First-principles data

Formula	Space group	Case	Functional	Result	experimental value
AlB5N4P2	Cm	-	GGA-PBEsol	atomic volume 11.2 Å³ per atom	-
Ag3Pt	Pm-3m	+2.25% biaxial strain in the (001) plane, other dimensions held	GGA-PBEsol	computed energy gap 0.00 eV	-
wurtzite CdSe	P6_3mc	-	PET-OMAD-S+D3(BJ) (machine-learned potential)	atomic volume 27.3 Å³ per atom	volume = 28.05 Å³/atom (diffraction)
SnGeSi2O8	Imm2	-2% biaxial strain in the (010) plane	SevenNet-0 (machine-learned potential)	atomic volume 9.2 Å³ per atom	-
Nb2Ti3ZrN6	P4/mmm	+4.5% uniaxial strain along [100]	TPSS	density of states within about 0.4 eV of the Fermi energy 0.458 states/eV per atom	-
TiGe2	I4/mmm	-	GGA-PBEsol	formation energy from the elements -0.36 eV per atom	-
NbBiLi2O6	R-3	at 6 GPa	GGA-PBE	lattice constant a 5.185 Å; lattice constant c 14.25 Å; mass density 6.185 g/cm³; ⟨dNN⟩ 1.940 Å; distance from niobium to the closest atom in its first coordination shell 1.981 Å; longest center-to-vertex distance in the Nb coordination polyhedron 1.981 Å	-
SnHfGe2O8	Cmmm	-	GGA-PBEsol	lattice constant a 6.489 Å; unit-cell parameter b 6.589 Å; lattice constant c 6.100 Å; mass density 7.264 g/cm³; ⟨dNN⟩ 1.932 Å	-